At the HSE06 level, YCuTe2 [P3m1] shows a theoretical band gap of 1.3 eV. Experimentally, YCuTe2 (low-temperature trigonal, P-3m1) has a band gap of 0.6 eV (ceramic). At the r²SCAN level, La2InSn2 [Immm] shows a net magnetic moment of 0.0 μB/atom. According to HSEsol, LiMg₂GaS₄ [I4̄] has a formation energy of -1.4 eV/atom. At the HSE06+D3 level, W₂O₃I₄ [C2/m] shows a theoretical least direct gap of 0.40 eV, a density of 6.54 g/cm³ and an energy above competing phases of 43 meV/atom. At the r²SCAN level, NiBe4Al [F-43m] shows a density of 3.74 g/cm³, an energy above competing phases of -46 meV/atom, a cohesive energy of 4.21 eV/atom and a states at Fermi level of 0.21 per eV per atom. At the r²SCAN level, Li3Mg2CuTl [R3m] shows a net magnetic moment of 0.0 μB/atom. At the r²SCAN+rVV10 level, AgHgSbSe₂S [Cmc2₁] shows a net magnetic moment of 0.0 μB/atom. At the HSE06 level, BiGaO₃ [Cm] shows a theoretical least direct gap of 4.01 eV. At the r²SCAN+rVV10 level, AgAuSe [Pnma] shows a shear modulus of 12 GPa and a Young's modulus of 34 GPa. According to r²SCAN, wurtzite-derived CdGeN₂ has a shear modulus of 75.6 GPa and a Young's modulus of 196 GPa. At the PBE level, chalcopyrite CuAlSe₂ shows a net magnetic moment of 0.0 μB/atom. At the r²SCAN+U level, Fe5O7 [Cm] shows a volume of 10 Å³/atom. At the PBE level, CaAs2O6 [P-31m] shows a formation energy of -1.7 eV/atom. According to r²SCAN, Heusler Co2TiSn [Fm-3m] has a net magnetic moment of 0.5 μB/atom. Experimentally, Co2TiSn (Fm-3m) has a saturation moment per atom of 0.48 μB. At the r²SCAN+rVV10 level, V₈O₇F₂ [P3̄m1] shows a net magnetic moment of 0.0 μB/atom. At the HSE06 level, K4TlI5 [I4/m] shows a theoretical band gap of 4.1 eV. At the r²SCAN level, ScMg₂Ni₆B₂P [R3̄m] shows a bulk modulus of 161 GPa. At the PBE level, Cs₂HgSe [Fm3̄m] shows a formation energy of -0.8 eV/atom. According to HSE06, SrCa₂Cl₆ [Immm] has a theoretical least direct gap of 6.43 eV. According to r²SCAN, NaRuP [P4/nmm] has a volume of 18 Å³/atom. At the r²SCAN+rVV10 level, Mn₂SCl₂ [P3̄m1] shows a largest atomic moment of 4.36 μB, a magnetisation of 0.00 T and a lead of parallel spins over the best other order of -62.1 meV per magnetic atom. According to r²SCAN+U+rVV10, WF₅ [C2/c] has a volume of 13 Å³/atom. According to r²SCAN, NaCu4S4 [P-3m1] has a density of 4.46 g/cm³, a cohesive energy of 3.64 eV/atom and a states at Fermi level of 0.24 per eV per atom. According to r²SCAN, layered antiperovskite Na₄OI₂ has a volume of 25 Å³/atom. When Na4OI2 (I4/mmm) is measured, the volume is 24.67 Å³/atom (diffraction). At the r²SCAN+U+rVV10 level, Mn(BF₄)F [Cmc2₁] shows a largest atomic moment of 4.17 μB, a magnetisation of 0.00 T and a lead of parallel spins over the best other order of -4 meV per magnetic atom. According to r²SCAN, IrVO₄ [Pnc2] has a density of 8.39 g/cm³, an energy above competing phases of 41 meV/atom and a cohesive energy of 5.62 eV/atom. At the r²SCAN level, Fe₄NiP [Cmmm] shows a volume of 11 Å³/atom. According to r²SCAN, AgBaSF [P4/nmm] has a formation energy of -2.3 eV/atom. At the r²SCAN level, La2MnTiO6 [P21/c] shows a formation energy of -3.3 eV/atom. According to r²SCAN+rVV10, ZrI₂ [Pnma] has a net magnetic moment of 0.0 μB/atom. According to r²SCAN+U, FeUO₄ [I4₁/amd] has a shear modulus of 55 GPa and a Young's modulus of 151 GPa. At the PBE level, La₃Lu₅O₁₂ [Pm] shows a net magnetic moment of 0.0 μB/atom.